Computed values

Task: estimate the r²SCAN+U shifted to the HSE06 gap result for Mn$_2$HfWO$_8$ (space group Cmmm).
Answer: calculated offset of the absorption onset above the band gap 0.30 eV, energy at which direct absorption first reaches 10 per micrometre 4.11 eV, direct optical absorption coefficient α at λ = 589 nm 0.00 per μm and ideal solar conversion efficiency of a 0.5 micron thick PV cell without phonon-assisted absorption 4.1 %

Q: What does r²SCAN+U+rVV10 give for TlVAsI$_6$ (space group P312)?
A: The Weiss temperature is -9.2 K.

Task: estimate the r²SCAN result for La3Rh2Ga9 (space group Immm).
Answer: real part of the dielectric function at 633 nm 5.1 and imaginary part of the dielectric function at 633 nm 25

Q: What does r²SCAN+rVV10 shifted to the HSE06 gap give for C$_7$H$_{10}$AgClN$_2$O$_4$ (space group P$\bar{1}$)?
A: The static refractive index n(0) is 1.74, the electronic dielectric constant is 3.02, the refractive index n (λ = 589 nm) is 1.77, the optical birefringence (λ → ∞) is 0.176, the double refraction for 589 nm light is 0.194 and the Abbe number V$_d$ is 33.

Q: What does r²SCAN give for Cs$_2$(PF$_6$)I (space group R$\bar{3}$m)?
A: The average Bader volume of Cs is 39.3 Å^3, the average Bader volume of P is 2.1 Å^3, the average Bader volume of I is 64.4 Å^3 and the average Bader volume of F is 15.4 Å^3.

As measured, C20H18Br2O4 (P-1) has a volume of 10.82 Å³/atom (150 K, diffraction).
Task: estimate the r²SCAN+rVV10 result for C20H18Br2O4 (space group P-1).
Answer: mean atomic volume 10.3 Å³/atom

Q: What does r²SCAN give for Y$_2$Zn$_{15}$Ga$_2$ (space group R$\bar{3}$m)?
A: The R at λ = 450 nm is 70 %, the R at λ = 550 nm is 64 %, the R at λ = 633 nm is 62 % and the R at λ = 650 nm is 61 %.

Q: What does r²SCAN give for Y$_2$MnFeGe$_2$C (space group Cm)?
A: The average Bader volume of Y is 15.2 Å^3, the average Bader volume of Mn is 13.1 Å^3, the average Bader volume of Fe is 13.6 Å^3, the average Bader volume of Ge is 23.3 Å^3 and the average Bader volume of C is 14.7 Å^3.

Q: What does r²SCAN give for Zr$_2$GeN (space group P6$_3$/mmc)?
A: The average Bader volume of Zr is 13.7 Å^3, the average Bader volume of Ge is 23.5 Å^3 and the average Bader volume of N is 12.6 Å^3.

Q: What does r²SCAN give for PdPt$_6$Zn$_5$ (space group Immm)?
A: The occupation n_4d per Pd atom is 9.4, the occupied Pd 4d band center relative to the Fermi level is -2.70 eV, the occupation n_5d per Pt atom is 9.3, the occupied Pt 5d band center relative to the Fermi level is -3.13 eV, the occupation n_3d per Zn atom is 10 and the occupied Zn 3d band center relative to the Fermi level is -7.19 eV.

Task: estimate the r²SCAN+U result for MgV2O4 (space group P-1).
Answer: average Bader volume of Mg 4.6 Å^3, average Bader volume of V 8.0 Å^3 and average Bader volume of O 13.3 Å^3

Task: estimate the r²SCAN result for Mg$_4$Rh$_5$Ga (space group P4/mmm).
Answer: mean atomic volume 14.5 Å³/atom